Computed values

PbBrI [P21/m], +2% (100) biaxial strain / hybrid DFT (HSE06) / calculated minimum direct energy gap 3.172 eV
AgPS [Pnma], at 3 GPa / HISS / calculated minimum direct energy gap 1.488 eV
CuScSe2 [P3m1] / rev-vdW-DF2 / calculated minimum direct energy gap 1.246 eV
HfZrTi2Ni4Ge4 [Pm] / r²SCAN+rVV10 / calculated minimum direct energy gap 0.749 eV
K2AgSbO4 [I-4], -1% biaxial strain in the (001) plane / DFT (LDA) / calculated minimum direct energy gap 0.655 eV
CsGeSbI6 [P312] / WC / calculated minimum direct energy gap 2.384 eV
BaTiO3 [P21/m] / hybrid DFT (HSE06) / calculated minimum direct energy gap 5.766 eV [lab value: BaTiO3 (tetragonal, P4mm): smallest direct gap 3.13 eV (single crystal, 298 K, from k^2 extrapolation, optical absorption edge)]
SrSb2SnO6 [R3], +3% [0001] uniaxial strain / HSE12 / calculated minimum direct energy gap 4.700 eV
AlBN2 [Pmc21] / WC / calculated minimum direct energy gap 4.705 eV
Y2Si2O7 [Fd-3m] / r²SCAN0+SOC / calculated minimum direct energy gap 8.048 eV
ordered KNa0.5Li0.5ZnO2 [Cm], with the lattice vectors of Rb2NaLiZn2O4 / PBEsol+D3(BJ) / calculated minimum direct energy gap 1.442 eV
BeO [P42/mnm], +1.2% (100) biaxial strain / RS-DDH / calculated minimum direct energy gap 10.42 eV [lab value: unstrained BeO (wurtzite, P63mc): band gap 10.6 eV]
Sr2Hf3S8 [C2/m], at 4 GPa / DFT-PBEsol / calculated minimum direct energy gap 1.486 eV
YGe2TaO8 [I-4m2], with the lattice vectors of ScGe2TaO8 / mTASK / calculated minimum direct energy gap 5.256 eV
ordered GeS0.2Se0.4Te0.4 [R3m] / hybrid DFT (HSE06) / calculated minimum direct energy gap 0.854 eV
CdSb2PbO6 [R3] / hybrid DFT (HSE06) / calculated minimum direct energy gap 2.579 eV
Ba3Sb2 [P-3m1], with the lattice vectors of Ba3Bi2 / DD-RSH-CAM / calculated minimum direct energy gap 1.300 eV
BaSnO3 [R-3c] / DSH / calculated minimum direct energy gap 3.879 eV [lab value: BaSnO3 (cubic perovskite, Pm-3m): smallest direct gap 3.5 eV (approximate)]
Na3As [Pm-3m] / r²SCAN+SOC / calculated minimum direct energy gap 0.690 eV
AlAsO4 [I-4], +2% (001) biaxial strain / MS-PBEl / calculated minimum direct energy gap 4.794 eV
Rh2O3(II)-type In2O3 / optB88-vdW / calculated minimum direct energy gap 1.033 eV [lab value: In2O3 (Ia-3): optical gap 3.7 eV (roughly, the onset of strong absorption, above a weak onset, at an unstated temperature)]
Ba2In2O5 [I-42m] / GW (G₀W₀@r²SCAN) / calculated minimum direct energy gap 3.282 eV [lab value: Ba2In2O5 (Ima2): optical gap 2.94 eV (at an unstated temperature, by diffuse reflectance spectroscopy, on a polycrystal)]
Zn2GeSiSbP3 [P1], on the lattice of Zn2SnSiSbP3 / hybrid DFT (HSE06) / calculated minimum direct energy gap 1.483 eV
BN [F-43m] / hybrid DFT (HSE06) / calculated minimum direct energy gap 10.63 eV [lab value: BN (hexagonal (layered), P63/mmc): smallest direct gap 6.42 eV (film, 300 K, photocurrent excitation spectroscopy)]
CdHg2Te3 [P3m1] / hybrid DFT (HSE06) / calculated minimum direct energy gap 0.309 eV
akimotoite (MgSiO3), +3% [0001] uniaxial strain / hybrid DFT (HSE06) / calculated minimum direct energy gap 7.963 eV [lab value: unstrained MgSiO3 (enstatite, Pbca): band gap 8.8 eV (300 K, normal-incidence specular reflectance)]
cubic Ca2Sn, +2% [001] uniaxial strain / r²SCAN+D3(BJ) / calculated minimum direct energy gap 0.918 eV [lab value: unstrained Ca2Sn (PbCl2 type, Pnma): band gap 0.9 eV]
SiC [Imm2] / hybrid DFT (HSE06) / calculated minimum direct energy gap 2.545 eV [lab value: SiC (3C, F-43m): smallest direct gap 6.0 eV (298 K)]
RbZn4P3 [R-3m] / M06 / calculated minimum direct energy gap 1.948 eV
wurtzite MgTe [P63mc] / HSE12s / calculated minimum direct energy gap 3.342 eV [lab value: band gap 3.49 eV (β, wurtzite, direct)]
delafossite AgInO2 [R-3m], -1.2% uniaxial strain along [1-100] / DFT-PBEsol / calculated minimum direct energy gap 0.996 eV [lab value: unstrained AgInO2 (3-layer polytype, R-3m): smallest direct gap 3.0 eV (powder, diffuse reflectance)]
NbSbP2O10 [P4mm] / hybrid DFT (HSE06) / calculated minimum direct energy gap 3.363 eV